With HSE, we obtain for dicobalt boride [C2/m] a density of states within about 0.2 eV of the Fermi level of 0.233 states/eV per atom, a spin polarisation near the Fermi level of 13.12 % and a largest spin moment on one atom of 1.899 μB. Measurements on Co2B (tetragonal CuAl2-type, I4/mcm) find an ordered moment of 0.8 μB (for Co).